Simulation summary

Calculations on a two-dimensional (2D) nanosheet of bismuth telluride chloride (BiTeCl) (+1.6% uniaxial strain along a shortest lattice vector) with SevenNet-0 (machine-learned potential) (remark: without LO-TO splitting) yield a highest-frequency Γ mode without LO–TO splitting of 171 1/cm.
Calculations on ordered Sn0.5Ge0.5Se [No. 31] (on the lattice of SnGeS2) with rVV10 (remark: without LO-TO splitting) yield a highest-frequency Γ mode without LO–TO splitting of 206 1/cm.
Calculations on SnPbCs2I6 [No. 123] with DFT (PBEsol) (remark: without LO-TO splitting) yield a highest-frequency Γ mode without LO–TO splitting of 116 1/cm.
With AM05, we obtain for AlYN2 [No. 123] (remark: without LO-TO splitting) a highest-frequency Γ mode without LO–TO splitting of 608 1/cm.
When CdIn2Te4 (I-42m) is measured, the highest zone-centre phonon is 169 cm⁻¹ (infrared reflectivity). With DFT-LDA, we obtain for defect chalcopyrite cadmium indium telluride (remark: without LO-TO splitting) a highest-frequency Γ mode without LO–TO splitting of 179 1/cm.
Calculations on Ga4PAsSb2 [R3m] with SevenNet-l3i5 (machine-learned potential) (remark: without LO-TO splitting) yield a highest-frequency Γ mode without LO–TO splitting of 333 1/cm.
With PET-OMat-S (machine-learned potential), we obtain for ordered Mg0.2Hg0.8Se [No. 119] (remark: without LO-TO splitting) a highest-frequency Γ mode without LO–TO splitting of 271 1/cm.
Calculations on TaSbO5 [No. 6] with DFT-LDA (remark: without LO-TO splitting) yield a highest-frequency Γ mode without LO–TO splitting of 905 1/cm.
With PET-OMat-S (machine-learned potential), we obtain for In3Ni2 [No. 164] (remark: without LO-TO splitting) a highest-frequency Γ mode without LO–TO splitting of 209 1/cm.
With rigid-ion Morse (force field), we obtain for ordered Ba0.5Ca0.5TiO3 [No. 121] (remark: doubtful; without LO-TO splitting) a highest-frequency Γ mode without LO–TO splitting of 847 1/cm.
Calculations on NaLiGe2 [C2] with PET-OMAD-S (machine-learned potential) (remark: without LO-TO splitting) yield a highest-frequency Γ mode without LO–TO splitting of 410 1/cm.
With DFT (PBEsol), we obtain for D022 vanadium trialuminide (+3.6% biaxial strain in the (001) plane) (remark: without LO-TO splitting) a highest-frequency Γ mode without LO–TO splitting of 338 1/cm.
With SevenNet-0 (machine-learned potential), we obtain for TiWSi4 [Amm2] (remark: without LO-TO splitting) a highest-frequency Γ mode without LO–TO splitting of 354 1/cm.
As measured, PbTe (Fm-3m) has a highest zone-centre phonon of 25.81 cm⁻¹ (rocksalt, single crystal, 100 K, inelastic neutron scattering). Calculations on altaite (lead(II) telluride) with CHGNet 0.3.0 (machine-learned potential) (remark: without LO-TO splitting) yield a highest-frequency Γ mode without LO–TO splitting of 27 1/cm.
With DFT (r2SCAN), we obtain for AlGaO3 [R3c] (+1.2% biaxial strain in the (0001) plane) (remark: without LO-TO splitting) a highest-frequency Γ mode without LO–TO splitting of 712 1/cm.
Calculations on ordered W0.5Mo0.5O3 [No. 4] (+0.8% biaxial strain in the (001) plane) with DFT (PBEsol) (remark: without LO-TO splitting) yield a highest-frequency Γ mode without LO–TO splitting of 1012 1/cm.
Calculations on wurtzite cadmium(II) selenide [No. 186] with DFT (PBE) (remark: without LO-TO splitting) yield a highest-frequency Γ mode without LO–TO splitting of 173 1/cm.
Calculations on PbMgSSe [No. 160] with SevenNet-0 (machine-learned potential) (remark: without LO-TO splitting) yield a highest-frequency Γ mode without LO–TO splitting of 215 1/cm.
Calculations on ordered Sn0.5Ge0.5O2 [No. 14] (-1.6% biaxial strain in the (001) plane) with DFT (PBEsol) (remark: without LO-TO splitting) yield a highest-frequency Γ mode without LO–TO splitting of 737 1/cm.
With SevenNet-l3i5 (machine-learned potential), we obtain for titanium orthosilicate (TiSiO4) [No. 216] (remark: without LO-TO splitting) a highest-frequency Γ mode without LO–TO splitting of 1031 1/cm.
Measurements on unstrained GaSb (zinc blende, F-43m) find a highest zone-centre phonon of 225.6 cm⁻¹ (Raman scattering). Calculations on zincblende gallium(III) antimonide (+2% biaxial strain in the (001) plane) with DFT-LDA (remark: without LO-TO splitting) yield a highest-frequency Γ mode without LO–TO splitting of 224 1/cm.
Experimentally, SiO2 (P3121) has a highest zone-centre phonon of 1157 cm⁻¹ (1.5 K, infrared reflectivity fit). With DFT (PBEsol), we obtain for alpha-quartz SiO2 [P3121] (remark: without LO-TO splitting) a highest-frequency Γ mode without LO–TO splitting of 1140 1/cm.
With PBE+D4, we obtain for AlGa2NAs2 [No. 44] (remark: without LO-TO splitting) a highest-frequency Γ mode without LO–TO splitting of 484 1/cm.
Measurements on unstrained BP (zinc blende, F-43m) find a highest zone-centre phonon of 794 cm⁻¹ (300 K, Raman scattering). With GFN1-xTB (tight binding), we obtain for zinc-blende BP [F-43m] (+3% uniaxial strain along [111], other dimensions held) (remark: without LO-TO splitting) a highest-frequency Γ mode without LO–TO splitting of 768 1/cm.